DFT results

Al9Ir2MnY2 [No. 63] by DFT-PBE => lattice parameter a 12.96 Å, b 7.672 Å, c 9.489 Å
MnNi [No. 166], (0001) in-plane biaxial strain of -3% by DFT (LDA) => lattice parameter a 2.328 Å, c 12.24 Å, theoretical density 9.849 g/cc, mean distance to the closest neighbouring atom 2.328 Å, shortest Mn–X distance (X in the first shell) 2.328 Å, d_max from Mn to its first coordination shell 2.444 Å
Zn3Hg3Cd2S8 [No. 156] by DFT-PBE => lattice parameter a 4.068 Å, c 26.94 Å, theoretical density 5.503 g/cc, mean distance to the closest neighbouring atom 2.458 Å
Ti2MnO4 spinel by DFT-PBEsol => lattice parameter a 8.465 Å, theoretical density 4.701 g/cc, mean distance to the closest neighbouring atom 1.993 Å, shortest Mn–X distance (X in the first shell) 1.975 Å, d_max from Mn to its first coordination shell 1.975 Å [expt.: a = 8.6 Å (spinel, powder), density 4.48 g/cm³ (spinel, X-ray density)]
GeSc2Se2Te2 [No. 119], (001) in-plane biaxial strain of +1% by DFT-r2SCAN => lattice parameter a 5.841 Å, c 10.94 Å, theoretical density 5.121 g/cc, mean distance to the closest neighbouring atom 2.771 Å, shortest Te–X distance (X in the first shell) 2.860 Å, d_max from Te to its first coordination shell 2.923 Å
Ge3Si3N8 [Pm], +3% biaxial strain in the (100) plane by DFT-PBE => lattice parameter a 7.814 Å, b 3.115 Å, c 8.160 Å, theoretical density 4.042 g/cc, mean distance to the closest neighbouring atom 1.795 Å, shortest Ge–X distance (X in the first shell) 1.852 Å
SnK4S4 [No. 215] by DFT-PBEsol => lattice parameter a 6.450 Å, theoretical density 2.496 g/cc, mean distance to the closest neighbouring atom 2.756 Å
K3Cl2Br [No. 187], P-6m2 chemical order, 38% hetero-pairs by DFT-PBE => lattice parameter a 4.440 Å, c 11.90 Å, theoretical density 2.191 g/cc, mean distance to the closest neighbouring atom 3.220 Å
W2SSe3 [P3m1], -0.5% uniaxial strain along [1-100] by PBE+D3(BJ) => lattice parameter a 3.236 Å, c 12.63 Å, theoretical density 9.200 g/cc, mean distance to the closest neighbouring atom 2.491 Å, shortest S–X distance (X in the first shell) 2.415 Å, d_max from S to its first coordination shell 2.419 Å
FeMnO3 [No. 161], under 3 GPa pressure by DFT-PBEsol => lattice parameter a 4.926 Å, c 13.34 Å, theoretical density 5.644 g/cc, mean distance to the closest neighbouring atom 1.907 Å, shortest O–X distance (X in the first shell) 1.895 Å, d_max from O to its first coordination shell 2.103 Å [expt.: FeMnO3 (bixbyite, Ia-3) at ambient pressure: density 4.945 g/cm³]
Al5GaAs6 [No. 25], ε_[010] = +1%, uniaxial by DFT-PBEsol => lattice parameter a 4.016 Å, b 12.18 Å, c 5.643 Å, theoretical density 3.936 g/cc, mean distance to the closest neighbouring atom 2.459 Å, shortest As–X distance (X in the first shell) 2.458 Å
titanium tetrabromide [No. 15], (001) in-plane biaxial strain of -1.2% by r2SCAN+D3(BJ) => lattice parameter a 12.13 Å, b 7.449 Å, c 6.349 Å, theoretical density 4.255 g/cc, mean distance to the closest neighbouring atom 2.414 Å, shortest Ti–X distance (X in the first shell) 2.342 Å [expt.: unstrained TiBr4 (Pa-3): density 3.42 g/cm³]
Ag3Pd [No. 139], ε_[001] = +1.5%, uniaxial by DFT-PBE => lattice parameter a 4.095 Å, c 8.178 Å, theoretical density 10.41 g/cc, mean distance to the closest neighbouring atom 2.894 Å, shortest Ag–X distance (X in the first shell) 2.894 Å, d_max from Ag to its first coordination shell 2.896 Å
HgK2O2 [No. 139], (110) in-plane biaxial strain of -3% by DFT-PBEsol => lattice parameter a 3.857 Å, c 13.45 Å, theoretical density 5.166 g/cc, mean distance to the closest neighbouring atom 2.175 Å, shortest K–X distance (X in the first shell) 2.513 Å, d_max from K to its first coordination shell 2.811 Å [expt.: unstrained HgK2O2 (I4/mmm): a = 3.928, c = 13.88 Å (diffraction)]
Hf3P2S3 [No. 189], ε_[11-20] = +3.6%, uniaxial by DFT-PBEsol => lattice parameter a 7.015 Å, c 3.479 Å, theoretical density 7.586 g/cc, mean distance to the closest neighbouring atom 2.535 Å, shortest P–X distance (X in the first shell) 2.756 Å, d_max from P to its first coordination shell 2.823 Å
Ta2ZrHfSe8 [No. 10] by r2SCAN+D3(BJ) => lattice parameter a 6.280 Å, b 3.605 Å, c 12.44 Å, theoretical density 7.447 g/cc, mean distance to the closest neighbouring atom 2.612 Å, lattice angle β of the conventional cell 90.19 deg